First-principles data

* Fe1 Si1 [#166]: r2SCAN near-Fermi-level density of states (DOS, window half-width ≈ 0.4 eV) 0.492 states/eV per atom, G_Hill 131.8 GPa, VRH-averaged elastic modulus E 340.3 GPa, single-crystal elastic constant C11 437.3 GPa, single-crystal elastic constant C12 175.9 GPa, single-crystal elastic constant C13 199.1 GPa; vs experiment: Fe1 Si1 (P213): shear modulus = 116.5 GPa (ultrasonic interferometry with synchrotron X-rays), Young's modulus = 310 GPa
* Ca2Pd2Mg [Immm]: PBEsol total EPC strength λ 0.152, electron mean free path λ (300 K) 21.92 nm
* In2 O2 Sr2 Te3 [#12], at the lattice parameters of Sr₂Bi₂O₂Te₃: r2SCAN calculated band gap 0.6 eV
* Se6 Sn2 Ti1 [#162]: HSE06+D3(BJ) formation energy from the elements -0.6 eV atom⁻¹
* Cd3 S2 Te2 Zn1 [#156], pressurized to 1.5 GPa: HSE06 lowest optical phonon frequency at Γ (imaginary shown as negative) 24.04 cm^-1
* Co2 Si2 Ti1 [#139], at the lattice parameters of Co₂HfSi₂: r2SCAN near-Fermi-level density of states (DOS, window half-width ≈ 0.2 eV) 0.523 states/eV per atom, direction-averaged ωp 4.143 eV, in-plane Drude plasma frequency 3.493 eV, ħω_p,c 5.204 eV, product of resistivity and electron mean free path, averaged over directions 12.30 10⁻¹⁶ Ω m², basal-plane ρλ 16.05 10⁻¹⁶ Ω m²
* Lu1 Sb1 Te1 [#139]: HSE06 average volume per atom 27 Å3/atom
* Ga1 O3 Pb1 [#162]: LDA directional harmonic mean hole mass ⟨1/mh*⟩⁻¹ 0.492 m_e
* Ca2 Mg1 N1 Sb1 [#123]: optPBE-vdW (remark: without LO-TO splitting) maximum zone-center phonon frequency (no LO-TO splitting) 439 cm^-1
* Cr10 Re1 W1 [#12]: LDA (remark: doubtful: it includes the strain energy of another functional's geometry) mixing energy relative to WCr₅ and ReCr₅ in the Cmmm structure -3.967 meV atom⁻¹
* K2 Na1 Sc3 Se6 [#8]: vdW-DF3-opt2 (remark: doubtful: it includes the strain energy of another functional's geometry) formation energy from the elements -1.7 eV atom⁻¹
* Ba1 P1 Ru1 [#129]: r2SCAN average volume per atom 27 Å3/atom